When β-Si3N4 is calculated with PBEsol+D3(BJ), the theoretical direct gap Eg,dir is 4.421 eV. Measurements on Si3N4 (c (cubic), Fd-3m) find a band gap of 4.8 eV.
When Cl6 Cs1 K1 Sn1 (F-43m) (-0.8% strain applied along the [001] axis) is calculated with rev-vdW-DF2, the theoretical direct gap Eg,dir is 2.003 eV.
We ran HSE06 on Ge3 O8 Ti1 (Immm) and found that its theoretical direct gap Eg,dir is 3.443 eV.
When Pb1 Se1 Sn2 Te2 (P-3m1) is calculated with TPSS, the theoretical direct gap Eg,dir is 0.172 eV.
When Al1 La1 O6 Pb1 Ti1 (F-43m) is calculated with PBE, the theoretical direct gap Eg,dir is 2.751 eV.
When cubic diamond (C) is calculated with HSE06, the theoretical direct gap Eg,dir is 7.027 eV. Experimentally, it has a smallest direct gap of 7.5 eV (diamond, approximate).
When Cs2SnI6 (Fm-3m) is calculated with PBE, the theoretical direct gap Eg,dir is 0.261 eV.
When quartz (SiO2) (P3221) (under biaxial strain of -4.5% in the (0001) plane) is calculated with PBEsol, the theoretical direct gap Eg,dir is 6.092 eV. Experiment gives unstrained SiO2 (P42/mnm) an optical gap of 8.75 eV (single crystal, 290 K, optical absorption threshold).